the Co-Ni-Ga compound Co₃Ni₄Ga₅ (P-3m1) was studied in r2SCAN, where its volume equals 12 Å^3/atom.
Within r²SCAN+rVV10, Tl₆HgTcP₈O₁₆F₁₆ (C2/m) is found to have a volume of 16 Å^3/atom.
Within r²SCAN-L, Ni₁₂Ir₄Ge₁₀BAs₅ (P1) is found to have a volume of 14 Å^3/atom.
Within r2SCAN, the barium nickel oxide Ba₄NiO₅ (I4/m) (non-spin-polarized) is found to have a volume of 18 Å^3/atom.
the cesium tin fluoride Cs₃SnF₅ (Ibam) was studied in r2SCAN, where its volume equals 27 Å^3/atom.
La4Ir2Te (R-3m) was studied in r²SCAN+rVV10, where its volume equals 31 Å^3/atom.
Within r2SCAN, ScNiPt6 (Fm-3m) is found to have a volume of 15 Å^3/atom.
LuNiAl4 (Cmcm) was studied in r2SCAN, where its volume equals 17 Å^3/atom.
La₈Ge₅Se (I-4) was studied in r2SCAN, where its volume equals 29 Å^3/atom.
Cs₂BeAlTiO₄(AsO₄) (Pc) was studied in r2SCAN, where its volume equals 17 Å^3/atom.
the silver copper vanadium oxide AgCu₂VO₄ (C2/c) was studied in r2SCAN, where its volume equals 13 Å^3/atom.
NaLiRh₅CuAu₄In₂₀ (Cm) was studied in r2SCAN, where its volume equals 21 Å^3/atom.
CsPrPdO3 (C2/m) was studied in HSE06, where its volume equals 18 Å^3/atom.
15R-ZnS (R3m) was studied in HSE06+D3, where its volume equals 19 Å^3/atom. In experiments on ZnS (R3m), the volume is 19.85 Å³/atom (15-layer polytype, diffraction).
Cs₂Rb₆K₆Si₄Te₃F₂₄ (I-4m2) was studied in r2SCAN, where its volume equals 22 Å^3/atom.
Within r2SCAN, ZnGa₆Ge₂S₁₄ (C2) is found to have a volume of 22 Å^3/atom.
Within r2SCAN, the Ni-Pt-Pb compound NiPtPb₃ (Pmma) (non-spin-polarized) is found to have a volume of 23 Å^3/atom.
the lanthanum chromium oxide La₂CrO₆ (C2/c) was studied in r²SCAN+U, where its volume equals 14 Å^3/atom. As measured, it has a volume of 14.26 Å³/atom (diffraction).
Within HSE06, YbCu7Mn4AlGe3Se16 (P1) is found to have a volume of 24 Å^3/atom.
rock-salt TaC (Fm-3m) was studied in LDA, where its volume equals 11 Å^3/atom. Experiment gives TaC (Fm-3m) a volume of 11.04 Å³/atom (diffraction).
Within r2SCAN, the calcium palladium oxide CaPd₂O₅ (Pbam) is found to have a volume of 11 Å^3/atom.
Within r²SCAN+U, Co₈OsO₄(SO₄)₇ (Pm) is found to have a volume of 11 Å^3/atom.
Within r²SCAN+rVV10, BaLa₂GeSe₂ (P-3m1) is found to have a volume of 32 Å^3/atom.
Ba₂ScSbO₃ (P4/nmm) was studied in r²SCAN+rVV10, where its volume equals 21 Å^3/atom.